First-principles data

Compound, Symmetry, System, Functional, Remark, Work function [eV], measured
fcc copper(001) surface, -, film 7.1 angstroms in thickness, DFT (LDA), -, 5.0, "work function = 4.59 eV (fcc, single crystal, (001) face)"
rhodium germanide(11-20) surface, P6₃mc, film 5.6 angstroms in thickness, DFT-PBE, -, 4.3, -
ordered W₀.₅Mo₀.₅STe, Cm, "isolated sheet, N = 2 layers", vdW-DF2, doubtful, 3.5, -
HfVO₄(010) surface, Cmmm, film 13.2 angstroms in thickness, DFT-PBEsol, -, 5.0, -
RhPd₂, -, "film, in (0001) orientation,, approx. thickness: 14 Å, orientation: {111} (parent cubic basis), substitution: Ni for outermost Pd", r2SCAN+rVV10, doubtful, 4.4, -
Pd, Fm-3m, "(001) surface, 5.9 Å film", DFT-PBE, -, 5.1, "Pd (Fm-3m): work function = 4.99 eV (value at 0 K, vacuum thermionic emission)"
ordered PbS₀.₅Se₀.₅(11-20) surface, R-3m, film 10.8 angstroms in thickness, DFT (LDA), -, 4.5, -
graphite (carbon), P6₃/mmc, "isolated sheet, 1 monolayer", rev-vdW-DF2, -, 4.4, "C (graphene, P63/mmc): work function = 4.6 eV (monolayer)"
hafnium carbide, -, "film, in (001) orientation,, ≈12 Å thick, Hf → Zr substitution at the outermost Hf sites", DFT (LDA), -, 4.3, -
Fe₃Ni₂(100) surface, C2/m, film 11.6 angstroms in thickness, DFT-PBE, -, 4.6, -
ZrMoS₄, Pmmn, "isolated sheet, 1 monolayer", PBE+D3(BJ), -, 6.1, -
CrTiZrN₃(010) surface, Imm2, film 8.8 angstroms in thickness, DFT-PBEsol, -, 3.0, -
ordered TiSi₀.₅Ge₁.₅(100) surface, C2, film 8.7 angstroms in thickness, DFT (LDA), -, 4.4, -
hcp rhodium metal(0001) surface, -, film 19.5 angstroms in thickness, DFT-PBEsol, -, 5.4, "Rh (phase not stated): work function = 4.8 eV (value at 0 K, vacuum thermionic emission)"
Ta2NbN3, Imm2, "(010) surface, 4.5 Å film", DFT-PBEsol, -, 4.3, -
B2 ScRu(110) surface, -, film 13.4 angstroms in thickness, DFT-PBEsol, -, 4.2, -